First-principles data

We ran HSE on Pb₆SSe₄Te (space group P3m1) and found that its volume is 29.7 Å3/atom.
When TiMo2S6 (space group Cm) (-2% biaxial strain in the (100) plane) is calculated with rev-vdW-DF2, the volume is 17.5 Å3/atom.
We ran r²SCAN on Ni3S4 (space group Fd-3m) (at 8 GPa) and found that its volume is 14.0 Å3/atom. Experimentally, Ni3S4 (Fd-3m) at ambient pressure has a volume of 15.10 Å³/atom (diffraction).
We ran MACE-MPA-0 (machine-learned potential) on ScIn3AlN5 (space group Imm2) and found that its K_0 is 129 GPa.